DFT results

Q: What does HSE give for InGaZnO4 (space group R3m) (+4.5% shear strain between [11-20] and [1-100])?
A: The theoretical energy band gap is 2.94 eV.
As measured, unstrained InGaZnO4 (R-3m) has a band gap of 3.27 eV (powder, optical gap).

Task: estimate the rev-vdW-DF2 result for tetragonal CHN (space group I4mm) (at 2 GPa).
Answer: CBM effective mass 1.39 mₑ